{"formula": "cesium magnesium fluoride", "sg": "No. 221", "xc": "HSE06", "calculated energy band gap [eV]": 9.1}
{"formula": "SrMg3Ge", "sg": "I4mm", "xc": "r2SCAN", "E_form [eV/atom]": -0.3}
{"formula": "D023 titanium trialuminide", "xc": "isotropic Eliashberg theory in r²SCAN", "r2SCAN superconducting transition temperature from isotropic Eliashberg theory [K]": 0.0}
{"formula": "LaYSiI₂", "sg": "No. 12", "xc": "r²SCAN+rVV10", "E_form [eV/atom]": -1.3}
{"formula": "strontium perrhenate", "sg": "No. 147", "xc": "r2SCAN", "net magnetic moment μ [μB per atom]": 0.0}
{"formula": "YCo₃B₂", "sg": "No. 191", "xc": "r2SCAN", "V/N [Å³ per atom]": 11, "experimental value": "volume = 11.01 Å³/atom (diffraction)"}
{"formula": "tetragonal KN3", "sg": "I4/mcm", "xc": "r2SCAN", "net magnetic moment μ [μB per atom]": 0.0}
{"formula": "Sn₂WO₆", "sg": "No. 143", "xc": "r²SCAN+rVV10", "E_form [eV/atom]": -1.9}